| Compound | Space group | Method | Remark | Result | measured |
|---|---|---|---|---|---|
| Co<sub>2</sub>FeGa | P4/mmm, No. 123 | r2SCAN | metallic, and in good metals electrons carry most of the heat | electronic thermal conductivity by Wiedemann Franz at 300 K (PBEsol) 67 W/(m K); bulk over shear modulus 1.95; longitudinal sound speed 6.15 km/s; transverse sound speed 3.39 km/s; mean sound speed 3.78 km/s; Debye temperature 499 K; minimum lattice thermal conductivity 1.4 W/(m K) | - |
| HfNi<sub>6</sub>Al | P4/mmm, No. 123 | r2SCAN | metallic, and in good metals electrons carry most of the heat | electronic thermal conductivity by Wiedemann Franz at 300 K 40 W/(m K); bulk over shear modulus 2.13; longitudinal sound speed 5.77 km/s; transverse sound speed 3.10 km/s; mean sound speed 3.46 km/s; Debye temperature 453 K; minimum lattice thermal conductivity 1.3 W/(m K) | - |
| Ti2CAs | P63/mmc | r2SCAN | metallic, and in good metals electrons carry most of the heat | electronic thermal conductivity by Wiedemann Franz at 300 K 17 W/(m K); bulk over shear modulus 2.29; longitudinal sound speed 7.09 km/s; transverse sound speed 3.73 km/s; mean sound speed 4.17 km/s; Debye temperature 524 K; minimum lattice thermal conductivity 1.4 W/(m K) | - |
| V<sub>3</sub>GeC | Cmcm, No. 63 | r2SCAN | metallic, and in good metals electrons carry most of the heat | electronic thermal conductivity by Wiedemann Franz at 300 K 14 W/(m K); bulk over shear modulus 2.02; longitudinal sound speed 7.29 km/s; transverse sound speed 3.98 km/s; mean sound speed 4.44 km/s; Debye temperature 579 K; minimum lattice thermal conductivity 1.6 W/(m K) | - |
| BaIr2As2 | I4/mmm | r2SCAN | metallic, and in good metals electrons carry most of the heat | electronic thermal conductivity by Wiedemann Franz at 300 K 14 W/(m K); bulk over shear modulus 2.05; longitudinal sound speed 3.90 km/s; transverse sound speed 2.12 km/s; mean sound speed 2.37 km/s; Debye temperature 253 K; minimum lattice thermal conductivity 0.59 W/(m K) | Debye temperature = 202 K (polycrystal, calorimetric, T³ term of the heat capacity) |
| LaAuAl | Imm2, No. 44 | r2SCAN | metallic, and in good metals electrons carry most of the heat | electronic thermal conductivity by Wiedemann Franz at 300 K 16 W/(m K); bulk over shear modulus 2.19; longitudinal sound speed 3.78 km/s; transverse sound speed 2.01 km/s; mean sound speed 2.25 km/s; Debye temperature 233 K; minimum lattice thermal conductivity 0.53 W/(m K) | - |
| Pt<sub>3</sub>Zn<sub>5</sub> | Cmmm, No. 65 | r2SCAN | metallic, and in good metals electrons carry most of the heat | electronic thermal conductivity by Wiedemann Franz at 300 K 69 W/(m K); bulk over shear modulus 2.99; longitudinal sound speed 4.28 km/s; transverse sound speed 2.06 km/s; mean sound speed 2.32 km/s; Debye temperature 285 K; minimum lattice thermal conductivity 0.80 W/(m K) | - |
| ScCu<sub>2</sub> | I4/mmm, No. 139 | r2SCAN | metallic, and in good metals electrons carry most of the heat | electronic thermal conductivity by Wiedemann Franz at 300 K 58 W/(m K); bulk over shear modulus 2.40; longitudinal sound speed 5.22 km/s; transverse sound speed 2.70 km/s; mean sound speed 3.02 km/s; Debye temperature 366 K; minimum lattice thermal conductivity 0.98 W/(m K) | - |
| BaMgAu<sub>2</sub>Zn<sub>2</sub> | P-3m1, No. 164 | r2SCAN | metallic, and in good metals electrons carry most of the heat | electronic thermal conductivity by Wiedemann Franz at 300 K 39 W/(m K); bulk over shear modulus 2.66; longitudinal sound speed 3.31 km/s; transverse sound speed 1.66 km/s; mean sound speed 1.86 km/s; Debye temperature 196 K; minimum lattice thermal conductivity 0.46 W/(m K) | - |
| Au<sub>3</sub>TiTe<sub>4</sub> | P-43m, No. 215 | r2SCAN+rVV10 | metallic, and in good metals electrons carry most of the heat | electronic thermal conductivity by Wiedemann Franz at 300 K (r2SCAN) 5.0 W/(m K); bulk over shear modulus 2.15; longitudinal sound speed 2.30 km/s; transverse sound speed 1.23 km/s; mean sound speed 1.38 km/s; Debye temperature 134 K; minimum lattice thermal conductivity 0.28 W/(m K) | - |
| Ta2Ge | I4/mcm | r2SCAN | metallic, and in good metals electrons carry most of the heat | electronic thermal conductivity by Wiedemann Franz at 300 K 13 W/(m K); bulk over shear modulus 2.21; longitudinal sound speed 4.90 km/s; transverse sound speed 2.60 km/s; mean sound speed 2.91 km/s; Debye temperature 339 K; minimum lattice thermal conductivity 0.86 W/(m K) | - |
| Y<sub>3</sub>Cu<sub>2</sub>Ag | P4/mmm, No. 123 | r2SCAN | metallic, and in good metals electrons carry most of the heat | electronic thermal conductivity by Wiedemann Franz at 300 K 32 W/(m K); bulk over shear modulus 2.15; longitudinal sound speed 4.34 km/s; transverse sound speed 2.32 km/s; mean sound speed 2.60 km/s; Debye temperature 277 K; minimum lattice thermal conductivity 0.64 W/(m K) | - |
| HfTi<sub>2</sub>N | Cmmm, No. 65 | r2SCAN | metallic, and in good metals electrons carry most of the heat | electronic thermal conductivity by Wiedemann Franz at 300 K 35 W/(m K); bulk over shear modulus 1.54; longitudinal sound speed 6.03 km/s; transverse sound speed 3.55 km/s; mean sound speed 3.94 km/s; Debye temperature 477 K; minimum lattice thermal conductivity 1.2 W/(m K) | - |
| ScNiAl | P-62m | r2SCAN | metallic, and in good metals electrons carry most of the heat | electronic thermal conductivity by Wiedemann Franz at 300 K 20 W/(m K); bulk over shear modulus 3.68; longitudinal sound speed 5.89 km/s; transverse sound speed 2.63 km/s; mean sound speed 2.97 km/s; Debye temperature 352 K; minimum lattice thermal conductivity 0.99 W/(m K) | - |
| SrIrGe<sub>3</sub> | I4mm, No. 107 | r2SCAN | metallic, and in good metals electrons carry most of the heat | electronic thermal conductivity by Wiedemann Franz at 300 K 26 W/(m K); bulk over shear modulus 2.06; longitudinal sound speed 4.37 km/s; transverse sound speed 2.37 km/s; mean sound speed 2.65 km/s; Debye temperature 289 K; minimum lattice thermal conductivity 0.68 W/(m K) | - |
| TiTaB<sub>4</sub> | P6/mmm, No. 191 | r2SCAN | metallic, and in good metals electrons carry most of the heat | electronic thermal conductivity by Wiedemann Franz at 300 K 130 W/(m K); bulk over shear modulus 1.14; longitudinal sound speed 8.53 km/s; transverse sound speed 5.42 km/s; mean sound speed 5.96 km/s; Debye temperature 860 K; minimum lattice thermal conductivity 2.5 W/(m K) | - |
| ZrCu<sub>2</sub>Si<sub>2</sub> | I4/mmm, No. 139 | r2SCAN | metallic, and in good metals electrons carry most of the heat | electronic thermal conductivity by Wiedemann Franz at 300 K 28 W/(m K); bulk over shear modulus 2.02; longitudinal sound speed 6.34 km/s; transverse sound speed 3.46 km/s; mean sound speed 3.86 km/s; Debye temperature 474 K; minimum lattice thermal conductivity 1.3 W/(m K) | - |
| SrLaPt<sub>2</sub>Ga<sub>2</sub> | P-3m1, No. 164 | r2SCAN | metallic, and in good metals electrons carry most of the heat | electronic thermal conductivity by Wiedemann Franz at 300 K 25 W/(m K); bulk over shear modulus 3.43; longitudinal sound speed 3.44 km/s; transverse sound speed 1.58 km/s; mean sound speed 1.78 km/s; Debye temperature 185 K; minimum lattice thermal conductivity 0.45 W/(m K) | - |
| YbMgGa<sub>4</sub> | P-6m2, No. 187 | r2SCAN | metallic, and in good metals electrons carry most of the heat | electronic thermal conductivity by Wiedemann Franz at 300 K 32 W/(m K); bulk over shear modulus 1.65; longitudinal sound speed 4.13 km/s; transverse sound speed 2.39 km/s; mean sound speed 2.66 km/s; Debye temperature 297 K; minimum lattice thermal conductivity 0.70 W/(m K) | - |
| BaGe<sub>6</sub> | Cmcm, No. 63 | r2SCAN | metallic, and in good metals electrons carry most of the heat | electronic thermal conductivity by Wiedemann Franz at 300 K 18 W/(m K); bulk over shear modulus 1.46; longitudinal sound speed 4.26 km/s; transverse sound speed 2.55 km/s; mean sound speed 2.82 km/s; Debye temperature 295 K; minimum lattice thermal conductivity 0.64 W/(m K) | - |
| TmRu2Ge2 | I4/mmm | r2SCAN | metallic, and in good metals electrons carry most of the heat | electronic thermal conductivity by Wiedemann Franz at 300 K 31 W/(m K); bulk over shear modulus 2.43; longitudinal sound speed 4.90 km/s; transverse sound speed 2.53 km/s; mean sound speed 2.83 km/s; Debye temperature 326 K; minimum lattice thermal conductivity 0.83 W/(m K) | - |
| VW2B2 | P4/mbm | r2SCAN | metallic, and in good metals electrons carry most of the heat | electronic thermal conductivity by Wiedemann Franz at 300 K 39 W/(m K); bulk over shear modulus 1.46; longitudinal sound speed 6.87 km/s; transverse sound speed 4.11 km/s; mean sound speed 4.55 km/s; Debye temperature 612 K; minimum lattice thermal conductivity 1.7 W/(m K) | - |
| MnCo5Al4 | P4/mmm | r2SCAN | metallic, and in good metals electrons carry most of the heat | electronic thermal conductivity by Wiedemann Franz at 300 K (PBEsol) 61 W/(m K); bulk over shear modulus 1.47; longitudinal sound speed 7.24 km/s; transverse sound speed 4.32 km/s; mean sound speed 4.78 km/s; Debye temperature 632 K; minimum lattice thermal conductivity 1.7 W/(m K) | - |
| Ho<sub>2</sub>MgGe<sub>2</sub> | P4/mbm, No. 127 | r2SCAN | metallic, and in good metals electrons carry most of the heat | electronic thermal conductivity by Wiedemann Franz at 300 K 21 W/(m K); bulk over shear modulus 1.27; longitudinal sound speed 4.68 km/s; transverse sound speed 2.90 km/s; mean sound speed 3.20 km/s; Debye temperature 340 K; minimum lattice thermal conductivity 0.75 W/(m K) | - |
| Ca<sub>2</sub>AgAl<sub>7</sub> | P-4m2, No. 115 | r2SCAN | metallic, and in good metals electrons carry most of the heat | electronic thermal conductivity by Wiedemann Franz at 300 K 51 W/(m K); bulk over shear modulus 1.69; longitudinal sound speed 6.17 km/s; transverse sound speed 3.55 km/s; mean sound speed 3.94 km/s; Debye temperature 427 K; minimum lattice thermal conductivity 0.98 W/(m K) | - |
| Li<sub>2</sub>RhIn | F-43m, No. 216 | r2SCAN | metallic, and in good metals electrons carry most of the heat | electronic thermal conductivity by Wiedemann Franz at 300 K 89 W/(m K); bulk over shear modulus 2.92; longitudinal sound speed 4.26 km/s; transverse sound speed 2.07 km/s; mean sound speed 2.32 km/s; Debye temperature 278 K; minimum lattice thermal conductivity 0.76 W/(m K) | - |
| Zr<sub>2</sub>GaN | R-3m, No. 166 | r2SCAN | metallic, and in good metals electrons carry most of the heat | electronic thermal conductivity by Wiedemann Franz at 300 K (PBEsol) 25 W/(m K); bulk over shear modulus 1.84; longitudinal sound speed 6.18 km/s; transverse sound speed 3.47 km/s; mean sound speed 3.86 km/s; Debye temperature 456 K; minimum lattice thermal conductivity 1.1 W/(m K) | - |
| Sc<sub>2</sub>ZrAl | P4/mmm, No. 123 | r2SCAN | metallic, and in good metals electrons carry most of the heat | electronic thermal conductivity by Wiedemann Franz at 300 K (PBEsol) 16 W/(m K); bulk over shear modulus 1.61; longitudinal sound speed 5.98 km/s; transverse sound speed 3.49 km/s; mean sound speed 3.87 km/s; Debye temperature 413 K; minimum lattice thermal conductivity 0.93 W/(m K) | - |
| Sc3Si2 | P4/mbm | r2SCAN | metallic, and in good metals electrons carry most of the heat | electronic thermal conductivity by Wiedemann Franz at 300 K 12 W/(m K); bulk over shear modulus 1.40; longitudinal sound speed 7.54 km/s; transverse sound speed 4.56 km/s; mean sound speed 5.04 km/s; Debye temperature 559 K; minimum lattice thermal conductivity 1.3 W/(m K) | - |
| ScZrN2 | R-3m | r2SCAN | metallic, and in good metals electrons carry most of the heat | electronic thermal conductivity by Wiedemann Franz at 300 K 54 W/(m K); bulk over shear modulus 1.36; longitudinal sound speed 8.97 km/s; transverse sound speed 5.47 km/s; mean sound speed 6.04 km/s; Debye temperature 792 K; minimum lattice thermal conductivity 2.1 W/(m K) | - |
| Hf<sub>2</sub>InN | P6<sub>3</sub>/mmc, No. 194 | r2SCAN | metallic, and in good metals electrons carry most of the heat | electronic thermal conductivity by Wiedemann Franz at 300 K 31 W/(m K); bulk over shear modulus 1.62; longitudinal sound speed 4.86 km/s; transverse sound speed 2.83 km/s; mean sound speed 3.14 km/s; Debye temperature 365 K; minimum lattice thermal conductivity 0.89 W/(m K) | - |
| CaPtSi | P213 | r2SCAN | metallic, and in good metals electrons carry most of the heat | electronic thermal conductivity by Wiedemann Franz at 300 K 27 W/(m K); bulk over shear modulus 3.95; longitudinal sound speed 4.23 km/s; transverse sound speed 1.84 km/s; mean sound speed 2.08 km/s; Debye temperature 224 K; minimum lattice thermal conductivity 0.57 W/(m K) | - |